At the DFT (r2SCAN) level, Co3NiPtCu (C2) shows a largest local moment of 2.07 Bohr magnetons, a saturation magnetisation μ_0M_s of 1.14 T, an absolute value of the spin polarization at E_F of 65 % and an energetic preference for ferromagnetism over the lowest-lying alternative ordering of 103.4 meV per magnetic atom. According to hybrid DFT (HSE06), CsK2Ag3Sb2 (R-3m) has a calculated band gap of 1.71 eV. According to DFT (r2SCAN), LiMg3Pt2As (Cmme) has an average volume per atom of 17.5 Å^3/atom. At the DFT (r2SCAN) level, K2NaAlH5 (Pmm2) shows an E_form of -0.29 eV atom⁻¹. At the a fit to the RPA's screening (on r2SCAN's bands) level, Tl2PbTe2 (R-3m) shows a range-separation parameter of 1.12 Å⁻¹. According to DFT (r2SCAN), Li2MnN3 (Cmc21) has an average volume per atom of 11.0 Å^3/atom. According to DFT (r2SCAN), Sc3Cl4 (P21/m) has a ρ of 2.62 g/cm³, a decomposition energy ΔE_d (compound minus competing phases) of 23 meV atom⁻¹ and a cohesive energy of 4.38 eV atom⁻¹. According to r2SCAN+rVV10, alpha-HfNBr has an E_form of -1.93 eV atom⁻¹. At the r2SCAN+rVV10 level, BeHCl (Cmc21) shows an average volume per atom of 14.2 Å^3/atom. At the DFT (r2SCAN) level, MnCr3O6 (Ibca) shows a largest local moment of 3.31 Bohr magnetons, a saturation magnetisation μ_0M_s of 0.81 T and an energetic preference for ferromagnetism over the lowest-lying alternative ordering of -19 meV per magnetic atom. According to DFT (r2SCAN), β′-MoO3 has an electronic contribution to the dielectric constant from r2SCAN of 5.54. Measurements on MoO3 (Pnma) find an electronic permittivity of 5.31. According to DFT (PBE), CsVI3 (P63/mmc) has an E_form of -0.94 eV atom⁻¹. At the r2SCAN+rVV10 level, BePdF6 (P-1) shows a ρ of 4.29 g/cm³ and a cohesive energy of 3.87 eV atom⁻¹. According to r2SCAN+D4, NO2 (R3m) has an average volume per atom of 12.7 Å^3/atom. When NO2 (P21/c) is measured, the volume is 13.54 Å³/atom (228 K, diffraction). According to DFT (r2SCAN), NaLiSiF6 (P321) has an average volume per atom of 11.1 Å^3/atom. According to DFT (PBE), ordered Cs0.5Rb0.5F (Fd-3m) has a calculated smallest direct gap of 5.38 eV. At the DFT (r2SCAN) level, Ti5Sn2Si (I4/mcm) shows an E_form of -0.56 eV atom⁻¹. At the r2SCANh level, TlAgSe (P4/nmm) shows a magnetization M of 0.00 Bohr magnetons per atom. At the DFT (r2SCAN) level, Ni(CN)2 (Fmm2) shows an E_form of 0.29 eV atom⁻¹. When Ni(CN)2 (phase not stated) is measured, the formation enthalpy is 127.6 kJ/mol, or 0.2645 eV/atom (298 K). At the r2SCAN+rVV10 level, TlSbO3 (P-3) shows a magnetization M of 0.00 Bohr magnetons per atom. At the DFT (r2SCAN) level, Eu2ZnO2Cl4 (P-4m2) shows an average volume per atom of 21.1 Å^3/atom. According to DFT (r2SCAN), ZrAuAl (P-6m2) has a ρ of 9.34 g/cm³, a decomposition energy ΔE_d (compound minus competing phases) of -17 meV atom⁻¹, a cohesive energy of 4.92 eV atom⁻¹ and a D(E_F) of 0.26 per eV per atom. At the DFT (r2SCAN) level, LiAlSi2N4 (I-4) shows a ρ of 3.16 g/cm³, a decomposition energy ΔE_d (compound minus competing phases) of 35 meV atom⁻¹ and a cohesive energy of 5.57 eV atom⁻¹. According to r2SCAN+rVV10, ClF (P21/c) has an E_form of -0.49 eV atom⁻¹. At the PBE force theorem level, Cs2Mn7As4Te2 (Cmm2) (transition: Curie) shows a Weiss constant θ from force-theorem J_ij of -2261 K. At the DFT (r2SCAN) level, NaUVO6 (P21/c) shows a calculated smallest direct gap of 2.35 eV. At the r2SCAN+rVV10 level, Na3ScBr6 (P21/c) shows a ρ of 3.63 g/cm³, a decomposition energy ΔE_d (compound minus competing phases) of 14 meV atom⁻¹ and a cohesive energy of 3.50 eV atom⁻¹. According to DFT (r2SCAN), Sm3Pd3Bi4 (I-43d) (remark: 4f moments left out) has a magnetization M of 0.00 Bohr magnetons per atom. According to DFT (PBE), CaAlBO4 (I-4) has a calculated smallest direct gap of 5.47 eV. According to r2SCAN+rVV10, Cs2CrCl4 (Cmce) (remark: the magnetic order is undecided) has a largest local moment of 3.45 Bohr magnetons, a saturation magnetisation μ_0M_s of 0.22 T and an energetic preference for ferromagnetism over the lowest-lying alternative ordering of 0.0 meV per magnetic atom. At the r2SCAN+U level, double perovskite Ca2CrSbO6 shows a ρ of 5.07 g/cm³. At the r2SCAN+rVV10 level, Eu(PF6)Cl (P4/nmm) shows a ρ of 4.34 g/cm³, a decomposition energy ΔE_d (compound minus competing phases) of 4 meV atom⁻¹ and a cohesive energy of 4.50 eV atom⁻¹.